| formula | symmetry | system | measured | theory | remark | result |
|---|---|---|---|---|---|---|
| LuYSc₂O₆ | R32 | lattice parameters set to LaYSc₂O₆ values | - | HSE06 | - | calculated Eg^dir 4.985 eV |
| wurtzite cadmium selenide | P6₃mc | - | volume 28.05 Å³/atom (diffraction) | RPBE | - | V/N 30.8 Å3/atom |
| SnBiSbTe4 | R3m | - | - | optB86b-vdW | doubtful: the gap is so narrow that the bands may be inverted | electron effective mass 0.11 m0 |
| ordered In₀.₅Ga₀.₅Sb | P3m1 | (101̄0) biaxial strain, ε = -2% | unstrained In0.5Ga0.5Sb (alloy, F-43m): band gap 0.34 eV | LDA | - | calculated band-gap energy 0.00 eV |
| L10 FeNi | P4/mmm | (001) biaxial strain, ε = +1% | - | EAM (force field) | - | lowest optical-branch frequency at the BZ center (negative for an imaginary mode) 387.5 cm^-1 |
| ordered Ta₀.₂₅Nb₀.₇₅P | Pmm2 | - | - | GGA-PBE | - | V/N 16.0 Å3/atom |
| SrCdF₄ | P4/mmm | - | - | PET-MAD-S 1.6 (machine-learned potential) | - | C44 12.86 GPa; Poisson's ratio (Hill) 0.369; speed of sound (longitudinal, polycrystalline) 4.862 km s⁻¹; polycrystalline transverse sound velocity 2.213 km s⁻¹; θD from elastic constants 304.5 K |
| Zn₄Te₃O | Cm | - | - | r²SCAN | doubtful: it includes the strain energy of another functional's geometry | formation energy per atom -0.63 eV per atom |
| Cd₃MgS₂Se₂ | P3m1 | - | - | GGA-PBE | - | lowest optical-branch frequency at the BZ center (negative for an imaginary mode) 31.88 cm^-1 |
| CsBiO₂ | R3̄m | - | - | GGA-PBE | without LO-TO splitting | highest phonon wavenumber at q = 0 (without LO–TO splitting) 367 cm^-1 |
| PbCdSe₂ | R3̄m | - | - | HSE06 | - | calculated Eg^dir 1.232 eV |
| Al2BN3 | P3m1 | at 2 GPa | - | r²SCAN | - | (V − V0)/V0 -0.822 % |